First-principles data

formula	space group	case	theory	remark	result	experimental value
Al₆WTi	No. 12	-	r2SCAN	-	DOS near EF (about ±0.2 eV) 0.196 states/eV per atom	-
ZnSO₄	No. 216	-	PBE	-	unit-cell edge length a 7.876 angstrom; volumetric mass density 2.195 g/cm^3; average nearest-neighbor distance 1.555 angstrom	ZnSO4 (zinkosite, Pnma): density 3.883 g/cm³ (298 K)
α-NiS	-	(0001) plane strained biaxially by -2.4%	r2SCAN	without LO-TO splitting	ω_max(Γ) 298 1/cm	unstrained NiS (R3m): highest zone-centre phonon 370 cm⁻¹ (Raman)
Ge₄SSeTe₂	-	freestanding sheet, biaxially strained in plane by +3.2%	vdW-DF-cx	-	ionisation energy 4.73 eV	-
Ru₂PS₂Br	No. 4	-	LDA	-	shortest center-to-vertex distance in the Br coordination polyhedron 2.463 angstrom; maximum distance from Br to its first-shell neighbors 2.655 angstrom	-
Hf₂SnZrSi₄O₁₆	No. 71	(001) plane strained biaxially by -1.2%	r²SCAN+D3(BJ)-ATM	-	mean atomic volume 9.9 Å³/atom	-
InSc₄YN₆	No. 8	-	HSE06	-	theoretical Eg 1.61 eV	-
Mg2PbZrO6	Fm-3m	-	LDA	-	theoretical Eg 0.65 eV	-
AgHf₂	No. 139	(001) plane strained biaxially by +3%	LDA	-	mean atomic volume 19.6 Å³/atom	-
Os₂HfMgC₄	No. 99	-	r2SCAN	-	DOS near EF (about ±0.2 eV) 0.481 states/eV per atom	-
Ga₂InP₃	No. 156	-	SevenNet-0 (machine-learned potential)	-	E_form -0.33 eV atom⁻¹	-
SrHfSe3	Pm-3m	-	LDA	doubtful: the gap is so narrow that the bands may be crossed or inverted	theoretical minimum vertical band gap 0.645 eV	-
W2AlN	P63/mmc	-	PBE	-	Fermi-level density of states 0.483 states/eV per atom	-
Pb3Si5	Pmm2	-1% biaxial strain in the (001) plane	PBEsol	doubtful	energy difference ΔE with respect to the unstrained lattice 1.118 meV/atom	-
SnPbGe2Si16	Pm	-	PBE	-	unit-cell edge length a 6.831 angstrom; unit cell dimension b 4.003 angstrom; unit cell dimension c 16.41 angstrom; volumetric mass density 3.438 g/cm^3; average nearest-neighbor distance 2.392 angstrom; lattice angle β of the conventional cell 97.70 degrees	-
Ti₃SiC₄	No. 215	-	PBEsol	-	volumetric mass density 3.725 g/cm^3; average nearest-neighbor distance 1.956 angstrom; unit-cell edge length a 4.610 angstrom; average nearest-neighbor distance at the 4-coordinate Ti site 2.025 angstrom	-
ZnMgO₂	No. 187	(101̄0) plane strained biaxially by -1.5%	PBE+U	-	electron band mass 0.26 mₑ	-
Ga₂TeSe	No. 69	-	PBE	-	mean atomic volume 26.6 Å³/atom	-
Al₂TaTi	No. 12	-1.5% axial strain in the [010] direction	r2SCAN	-	unit-cell edge length a 12.02 angstrom; unit cell dimension b 3.935 angstrom; unit cell dimension c 9.143 angstrom; volumetric mass density 7.249 g/cm^3; average nearest-neighbor distance 2.802 angstrom; shortest center-to-vertex distance in the Ta coordination polyhedron 2.800 angstrom	-
NbVC₂	No. 187	-	MACE-MPA-0 (machine-learned potential)	without LO-TO splitting	ω_max(Γ) 625 1/cm	-
WC-type NbN	-	[11̄00], [112̄0] shear strain component = +1.2%	PET-OMat-S (machine-learned potential)	-	lowest optical phonon frequency at Γ (imaginary shown as negative) 517.9 1/cm	-
cubic PbCsBr₃	No. 221	-	r2SCAN	-	bulk modulus K 21 GPa	PbCsBr3 (Pnma): bulk modulus 15.5 GPa
HfVCSi	R3m	-	MACE-MPA-0 (machine-learned potential)	without LO-TO splitting	ω_max(Γ) 483 1/cm	-
Sn₂Ge₃Pb₃	No. 6	-	SevenNet-0 (machine-learned potential)	-	shear modulus (VRH average) 7.68 GPa; VRH-averaged elastic modulus E 21.56 GPa	-